[PBE] orthorhombic AuAlHf2O6 [Pmm2], at 5 gigapascals: theoretical energy gap = 0.80 eV
[PBE0] stishovite (SiO2) [P42/mnm]: theoretical energy gap = 8.23 eV [measured: optical gap = 8.75 eV (single crystal, 290 K, optical absorption threshold)]